First-principles data

TiNiB (titanium nickel boride) [Cmcm] (compare: mixture) was studied in DFT-LDA, where its LDA equilibrium volume equals 9.95 Å³ per atom and its energy of formation ΔE_f (DFT-LDA) equals -0.744 eV/atom.
WB [Pnma] (compare: structure) was studied in DFT-LDA, where its LDA equilibrium volume equals 10.12 Å³ per atom and its energy of formation ΔE_f (DFT-LDA) equals -0.391 eV/atom. Experiment gives WB (I41/amd) a volume of 10.27 Å³/atom (diffraction). Experiment gives WB (tetragonal, I41/amd) a formation enthalpy of -71.1 kJ/mol (298 K).
Within DFT-LDA, SrIn3 [I4/mcm] (compare: mixture) is found to have a LDA equilibrium volume of 25.94 Å³ per atom and an energy of formation ΔE_f (DFT-LDA) of -0.380 eV/atom.
CsCl-type AgLi (compare: structure) was studied in DFT-LDA, where its LDA equilibrium volume equals 14.14 Å³ per atom and its energy of formation ΔE_f (DFT-LDA) equals -0.218 eV/atom. Experiment gives it a volume of 15.90 Å³/atom (diffraction).
beta-AlH4Li (compare: structure) was studied in DFT-LDA, where its LDA equilibrium volume equals 8.09 Å³ per atom and its energy of formation ΔE_f (DFT-LDA) equals -0.258 eV/atom. Experiment gives AlH4Li (P21/c) a volume of 11.47 Å³/atom (diffraction) and a formation enthalpy of -116 kJ/mol.
NiAs-type IrSb (compare: mixture) was studied in DFT-LDA, where its LDA equilibrium volume equals 18.96 Å³ per atom and its energy of formation ΔE_f (DFT-LDA) equals -0.174 eV/atom.
Within DFT-LDA, Li2Mg2HgCd5 [Amm2] (compare: elements) is found to have a LDA equilibrium volume of 18.35 Å³ per atom and an energy of formation ΔE_f (DFT-LDA) of -0.243 eV/atom.
Within DFT-LDA, Ho2CrO6 (holmium chromium oxide) [C2/c] (compare: mixture) (remark: 4f levels left out) is found to have a LDA equilibrium volume of 11.39 Å³ per atom and an energy of formation ΔE_f (DFT-LDA) of -3.150 eV/atom.
Within DFT-LDA, NaMg2PdPt2 [P4/mmm] (compare: mixture) is found to have a LDA equilibrium volume of 15.57 Å³ per atom and an energy of formation ΔE_f (DFT-LDA) of -0.557 eV/atom.
AsC2Th3 [P-3m1] (compare: mixture) was studied in DFT-LDA, where its LDA equilibrium volume equals 20.82 Å³ per atom and its energy of formation ΔE_f (DFT-LDA) equals -0.626 eV/atom.
the Sc-Ti-Pt compound ScTiPt2 [Fm-3m] (compare: mixture) was studied in DFT-LDA, where its LDA equilibrium volume equals 15.93 Å³ per atom and its energy of formation ΔE_f (DFT-LDA) equals -0.980 eV/atom.
the Ag-Al compound AgAl [P2_13] (compare: mixture) was studied in DFT-LDA, where its LDA equilibrium volume equals 15.85 Å³ per atom and its energy of formation ΔE_f (DFT-LDA) equals -0.075 eV/atom. In the lab, AgAl (R-3m) shows a volume of 17.18 Å³/atom (diffraction).
HMn2N [P4/mmm] (compare: elements) was studied in DFT-LDA, where its LDA equilibrium volume equals 6.99 Å³ per atom, its energy of formation ΔE_f (DFT-LDA) equals -0.379 eV/atom and its largest magnetic moment on any atom from DFT-LDA equals 1.37 μ_B.
the Li-Tm-Tl compound Li2TmTl5 [P4/mmm] (compare: mixture) was studied in DFT-LDA (remark: 4f levels left out), where its LDA equilibrium volume equals 21.65 Å³ per atom and its energy of formation ΔE_f (DFT-LDA) equals -0.275 eV/atom.
LaRu2P2 (lanthanum ruthenium phosphide) [I4/mmm] (compare: elements) was studied in DFT-LDA, where its LDA equilibrium volume equals 16.75 Å³ per atom and its energy of formation ΔE_f (DFT-LDA) equals -1.098 eV/atom.
Within DFT-LDA, CaNiH3 (calcium nickel hydride) [Pm-3m] (compare: mixture) is found to have a LDA equilibrium volume of 8.14 Å³ per atom and an energy of formation ΔE_f (DFT-LDA) of -0.675 eV/atom. When it is measured, the volume is 8.96 Å³/atom (diffraction).
Within DFT-LDA, NaCaScF6 (sodium calcium scandium fluoride) [P3] (compare: mixture) is found to have a LDA equilibrium volume of 10.53 Å³ per atom and an energy of formation ΔE_f (DFT-LDA) of -3.930 eV/atom.
Within DFT-LDA, CaBeGe [P4/nmm] (compare: mixture) is found to have a LDA equilibrium volume of 17.42 Å³ per atom and an energy of formation ΔE_f (DFT-LDA) of -0.462 eV/atom.
Within DFT-LDA, BaGe(BO3)2 [R-3] (compare: mixture) is found to have a LDA equilibrium volume of 11.31 Å³ per atom and an energy of formation ΔE_f (DFT-LDA) of -2.695 eV/atom.
fluorite-type Ga2Pt (compare: mixture) was studied in DFT-LDA, where its LDA equilibrium volume equals 16.84 Å³ per atom and its energy of formation ΔE_f (DFT-LDA) equals -0.587 eV/atom. In experiments on Ga2Pt (Fm-3m), the volume is 17.21 Å³/atom (diffraction).